Experiment gives unstrained Lu2Si2O7 (C2/m) an optical gap of 7.15 eV (10 K, exciton peak in synchrotron VUV luminescence excitation). With DFT-HSE06, we obtain for lutetium pyrosilicate [#227] (constrained to the Sc2Si2O7 lattice) a calculated smallest direct gap of 7.359 eV.
Calculations on zeta-Ta4C3 [R-3m] with DFT-HSE06 yield a calculated band gap of 0.00 eV.
Calculations on Ta8Nb3 [#12] (external pressure of 1.5 GPa) with WC yield a density of states within about 0.4 eV of the Fermi level of 1.355 states/eV per atom.
Calculations on GaAl4P4As [I-4] with DFT-PBEsol yield a bulk modulus of 83 GPa.
With rVV10, we obtain for PdS2Br6 [#2] a formation energy of -0.42 eV/atom.
With MS2, we obtain for AgCuIn2Se4 [#121] (remark: doubtful: it includes the strain energy of another functional's geometry) a formation energy of -0.37 eV/atom.
Calculations on rock-salt mercuric oxide [#225] (external pressure of 4 GPa) with DFT-r2SCAN yield a density of states within about 0.2 eV of the Fermi level of 0.361 states/eV per atom and a mean Fermi velocity of 3.098 10⁵ m/s.
Calculations on Al2SeS [#160] with PBEsol+D3 yield a calculated smallest direct gap of 2.391 eV.
With PBEsol+DMFT, we obtain for Nb3Mn8Zn [#156] a largest lasting moment of a d shell in the paramagnet of 0.677 μB, a largest instantaneous moment of a d shell of 2.123 μB and a mass enhancement of the quasiparticles of 1.526.
With PBEsol+DMFT, we obtain for Ti3B2O [#15] a calculated band gap of 0.00 eV.
Calculations on SnCd3SeTe3 [#160] with DFT-HSE06 (remark: doubtful: it includes the strain energy of another functional's geometry) yield a formation energy of -0.46 eV/atom.
Calculations on Cd2Zn3SSe4 [#160] with DFT-r2SCAN yield a hole mass (harmonic mean over directions) of 0.372 m_e.
With DFT-r2SCAN, we obtain for Ba2Li6In [#164] a reflectance at 589 nm of 65.12 %, a refractive index at 589 nm of 1.274, an extinction coefficient at 589 nm of 3.072, a refractive index at 193 nm of 0.591 and an extinction coefficient at 193 nm of 0.921.
With DFT (LDA), we obtain for Cr2Au5Si [Pbam] (remark: not the ground state; doubtful: it includes the strain energy of another functional's geometry) a formation energy of 0.20 eV/atom.
Calculations on Ca4Pd3PtZn2 [#5] with DFT-r2SCAN yield a volume of 21.1 Å³/atom.
With DFT-PBEsol, we obtain for Cd4Mg3S2Se5 [#160] (+1.2% (11-20) biaxial strain) an energy relative to the unstrained cell of 2.206 meV/atom and a mean in-plane stress, positive in tension of 1.540 GPa.